Simulation summary

* Y5MgIn3 (P6_3/mcm): DFT (r2SCAN) atomic volume 27.6 Å^3/atom
* cobalt triantimonide (Im-3): r²SCAN+rVV10 atomic volume 22.9 Å^3/atom; vs experiment: volume = 23.05 Å³/atom (diffraction)
* KNdCdTe3 (Cmcm): DFT (r2SCAN) atomic volume 36.4 Å^3/atom
* Hf3Tc2In (P4/mmm): DFT (r2SCAN) atomic volume 18.8 Å^3/atom